First-principles data

With PBE+D3(BJ), we obtain for a sheet of β-GaSe (space group P63/mmc) (2 layers) a calculated direct band gap of 1.582 eV. Experiment gives bulk GaSe (P63/mmc) a smallest direct gap of 1.97 eV (powder, diffuse reflectance). With DFT-PBEsol, we obtain for BeZn (space group R-3m) an out-of-plane (c-axis) ρλ product of 15.40 10⁻¹⁶ Ω m² and a mixing energy relative to Be and Zn in the P63/mmc structure of 105.9 meV/atom. With DFT-PBEsol, we obtain for a (110) slab of MoWN (space group I4₁md, tetragonal) (7.5 Å film) a specific surface energy of 3.02 J/m2. Calculations on the (100) surface of HfZrC2 (space group P4/nmm) (4.9 Å film) with DFT-PBEsol yield an average nearest-neighbor distance of 2.259 Å, an extent of the slab's atomic coordinates along the surface normal of 3.181 Å and a closest atom–atom distance of 2.229 Å. Calculations on GaAlCo₂Ag₂O₆ (space group Pmm2, orthorhombic) with CHGNet 0.3.0 (machine-learned potential) (remark: not the ground state; doubtful: it relaxed to a cell whose proportions differ from the given one's by over 8%) yield a shear modulus (VRH average) of 13.65 GPa, a polycrystalline Young's modulus (Hill) of 38.39 GPa, a highest Gamma-point phonon wavenumber of the calculated cell of 653.8 cm^-1, a VRH Poisson's ratio of 0.407, a polycrystalline P-wave velocity of 3.795 km/s and a transverse wave speed c_T in a polycrystalline solid of 1.505 km/s. Calculations on ordered InP₀.₂As₀.₈ (space group R3m, rhombohedral) with DFT-r2SCAN (remark: doubtful: the gap is so narrow that the bands may be inverted) yield an electron effective mass m* of 0.02 mₑ. With r²SCAN+SOC, we obtain for Cu substituting for Mg in B2 MgSc (space group Pm-3m) (1 in 16) (remark: doubtful: it includes the strain energy of another functional's geometry) an energy of substitution of -0.07 eV. Calculations on a neutral rubidium-on-cesium antisite defect in SnRbCsBr₆ (space group F4̄3m, cubic) (36-atom cell) with HSE06@PBE (remark: doubtful) yield a calculated largest spacing between adjacent energy levels near the Fermi level of 2.294 eV. With PET-OMat-S+D3(BJ) (machine-learned potential), we obtain for a (100) slab of ordered ZnSe₀.₅S₀.₅ (space group Pmn2₁, orthorhombic) (3.9 Å film) a specific surface energy of 0.48 J/m2. Calculations on ordered In₁.₅Ga₀.₅O₃ (space group R3, rhombohedral) with DFT-PBE yield a calculated band gap of 1.17 eV. With SevenNet-0 (machine-learned potential), we obtain for a neutral Al-on-As antisite (site 6 of 7) in Al8As7Sb (space group Pm) (32-atom cell, from the pure elements) a formation enthalpy of 2.29 eV. Calculations on a tungsten-for-tantalum substitution in TaHfC₂ (space group R3̄m, rhombohedral) (25% W) with DFT-PBE yield a cell length a of 3.204 Å, a unit-cell parameter c of 15.78 Å, an average bond length at the dopant site (6 nearest neighbors) of 2.231 Å and a ΔV/V (per-atom volumes) of -1.030 %. With PBEsol+D3(BJ), we obtain for a neutral Mg vacancy in a sheet of Mg2SnBr6 (27-atom cell) a CBM depth below vacuum of 5.74 eV. With DFT-PBEsol, we obtain for a (010) slab of KCO₂ (space group Pbam, orthorhombic) (11.1 Å film) (remark: doubtful: it includes the strain energy of another functional's geometry) a specific surface energy of 1.49 J/m2. With DFT (LDA), we obtain for a (100) slab of Ti₃CN₂ (space group P2₁/m, monoclinic) (5.2 Å film) a mean density of states in a window of roughly ±0.2 eV centred on E_F of 0.553 states/eV per atom. Calculations on TiCo (space group Pm3̄m, cubic) with DFT (LDA) (remark: doubtful) yield an E_form of -0.39 eV per atom. Measurements on it find a formation enthalpy of -82.6 kJ/mol (298 K, direct synthesis calorimetry). With PBE0@PBE, we obtain for a (010) slab of ordered Sn₀.₅Si₀.₅O₂ (space group Cmmm, orthorhombic) (6.4 Å film) a calculated band gap of 4.09 eV. With r²SCAN+rVV10, we obtain for a tin-for-indium substitution in ordered In₀.₂₅Ga₀.₇₅As (space group Amm2, orthorhombic) (1 in 4) (remark: doubtful) an energy of substitution of 1.15 eV. With DFT-r2SCAN, we obtain for a (101̄0) slab of VN (space group P6₃/mmc, hexagonal) (7.1 Å film) (remark: doubtful: it includes the strain energy of another functional's geometry) a specific surface energy of 2.33 J/m2. Calculations on Zn₄MgCd₃S₅Se₃ (space group Cm, monoclinic) with DFT-PBE yield an E_form of -0.76 eV per atom. Calculations on the neutral iridium vacancy (next to 10 Ir and 2 Ru) in Ir₆Ru (space group C2/m, monoclinic) (28-atom cell, Ru-rich) with DFT-PBEsol yield a formation enthalpy of 2.15 eV. With DFT-PBEsol, we obtain for a (111) slab of L12 Fe₃Ge (4.1 Å film) a specific surface energy of 1.87 J/m2. Calculations on a (101̄0)-oriented slab of BiRh (about 7 Å thick, with Zn for the outermost Bi) with DFT-PBE (remark: doubtful) yield a mean density of states in a window of roughly ±0.2 eV centred on E_F of 0.523 states/eV per atom. Calculations on a neutral S vacancy (site 1 of 2) in 3R-MoS2 (space group R3m) (under +1.5% of biaxial strain in the (0001) plane, 36-atom cell) with PBE+D3(BJ) yield an average nearest-neighbor outward relaxation at the defect site of -0.008 Å and a maximum host-atom displacement of 0.077 Å. With DFT-PBE, we obtain for a (001) slab of rutile (TiO₂) (5.8 Å film) a calculated direct band gap of 2.711 eV. As measured, bulk TiO2 (rutile, P42/mnm) has a smallest direct gap of 3.2 eV. Calculations on a (010) slab of ordered In₀.₅Ga₀.₅N (space group Cm, monoclinic) (10.1 Å film) with DFT-PBEsol yield an average nearest-neighbor distance of 1.959 Å, an extent of the slab's atomic coordinates along the surface normal of 8.627 Å and a closest atom–atom distance of 1.840 Å. Calculations on S substituting for Cl in ZrCl3 (space group P63/mcm) (1 in 18) with rev-vdW-DF2 (remark: doubtful) yield a mean density of states in a window of roughly ±0.4 eV centred on E_F of 0.183 states/eV per atom. Calculations on a neutral As vacancy (site 2 of 4) in In3Al2As4Sb (space group Cm) (30-atom cell) with DFT-r2SCAN yield a calculated HOMO-LUMO gap of 0.000 eV. Calculations on the (100) surface of VTaO4 (space group Cmmm) (6.6 Å film) with DFT-PBEsol yield an average nearest-neighbor distance of 1.878 Å, an extent of the slab's atomic coordinates along the surface normal of 6.033 Å and a closest atom–atom distance of 1.777 Å. With DFT-PBEsol, we obtain for the (010) surface of GeSi3 (space group Pmc21) (6.7 Å film, hydrogen-capped) an ionization potential of 4.56 eV. Calculations on SnKCsCl₆ (space group F4̄3m, cubic) with PET-OMAD-S (machine-learned potential) yield an average volume per atom of 29.2 Å^3/atom. Calculations on a nanosheet of GeBiSbSe₄ with rev-vdW-DF2 yield a cell length a of 4.031 Å and a thickness between the outermost atoms of 10.60 Å.